Benchmark for CdCl2-type CdBr2

Cohesive energy: expt.: 2.27 eV per atom; 155 kcal/mol, or 2.24 eV per atom (total bonding energy per mole of formula units) | calculated: r2SCAN+rVV10 2.48 eV/atom
Band gap: expt.: 4.5 eV; 4.47 eV; 4.96 eV (optical gap, lowest exciton absorption band) | calculated: DFT (PBE) 2.76 eV; HSE06 hybrid DFT 4.02 eV; GW (G0W0 from r2SCAN) 4.85 eV; r2SCAN+rVV10 3.39 eV; PBE0@PBE 4.58 eV; HSEsol 3.89 eV; DFT (PBEsol) 2.60 eV; HSE06@PBE 3.80 eV; DD-RSH-CAM with spin-orbit coupling 5.21 eV; DFT-LDA 2.50 eV; MS2 3.38 eV; PBE+D3 2.73 eV; PBEsol+D3(BJ) 2.58 eV; HSE06+D3 4.05 eV
Density: expt.: 5.192 g/cm³ (C19); 5.19 g/cm³ (298 K) | calculated: HSE06+D3 5.3 g/cm³; vdW-DF3-opt2 5.24 g/cm³; r2SCAN+rVV10 5.24 g/cm³; rev-vdW-DF2 5.172 g/cm³; PBE+D3(BJ) 5.187 g/cm³; r2SCAN+D3(BJ) 5.208 g/cm³; r2SCAN+D4 5.14 g/cm³
Lattice constant c: expt.: 18.8 Å (C19); 18.7 Å (trigonal); 18.67 Å (CdCl2 type); 18.841 Å (CdCl2 type) | calculated: rev-vdW-DF2 18.85 Å; r2SCAN+D3(BJ) 18.87 Å; PBE+D3(BJ) 18.89 Å